Simulation summary

| Formula | Symmetry | Case | Functional | Average volume per atom [Å³ per atom] | experiment |
|---|---|---|---|---|---|
| ordered NbS<sub>1.5</sub>Se<sub>0.5</sub> | P3m1 | - | PBE+D3(BJ) | 19.3 | - |
| defect chalcopyrite ZnGa<sub>2</sub>S<sub>4</sub> | - | - | DFT (PBE) | 21.8 | - |
| Sn<sub>3</sub>CdSe<sub>4</sub> | C2/m | - | vdW-DF-C09 | 26.4 | - |
| CaZrCo<sub>10</sub> | P6/mmm | - | PET-OMat-S (machine-learned potential) | 13.4 | - |
| CsCl-type CaHg | Pm-3m | - | PET-OMAD-S (machine-learned potential) | 25.7 | - |
| ordered MoSe<sub>1.5</sub>Te<sub>0.5</sub> | P3m1 | - | DFT (LDA) | 20.6 | - |
| 4H-SiC | P6<sub>3</sub>mc | ε<sub>biax</sub> = +2.4% in the (0001) plane | DFT (PBEsol) | 10.8 | unstrained SiC (R3m): volume 10.33 Å³/atom (diffraction) |
| α-W<sub>2</sub>C | P-3m1 | - | DFT (r2SCAN) | 12.5 | - |